Calculated properties

In2AlN3 in Cmc21 / r2SCAN / formation energy -0.60 eV atom⁻¹
cubic TlBF₄ in F-43m / r2SCAN / formation energy -2.75 eV atom⁻¹
trigonal K₂Ni₃F₉ in P-3m1 / r2SCAN+U / formation energy -2.43 eV atom⁻¹
triclinic LiBaP₇ in P-1 / r2SCAN / formation energy -0.50 eV atom⁻¹
C14 Laves phase HfMn₂ / PBE / formation energy -0.23 eV atom⁻¹ [experiment: formation enthalpy = -61 kJ/mol (give or take 0.021, by direct synthesis calorimetry)]
cubic Ti₃Mo in Fm-3m / PBE / formation energy 0.01 eV atom⁻¹
rhombohedral YNiPt₄ in R3m / r2SCAN / formation energy -0.65 eV atom⁻¹
tetragonal KCaCo₄As₄ in P4/mmm, non-spin-polarized / r2SCAN / formation energy -0.46 eV atom⁻¹
perovskite SrHfS₃ in Pnma / r2SCAN+D3 / formation energy -2.12 eV atom⁻¹
triclinic Si₂N₂H₃Cl₁₃ in P1 / r2SCAN+rVV10 / formation energy -0.78 eV atom⁻¹
Th2RhAgPb2 in P63mc / r2SCAN / formation energy -0.56 eV atom⁻¹
trigonal Tl₂SnF₆ in P-3m1 / HSE06 / formation energy -2.33 eV atom⁻¹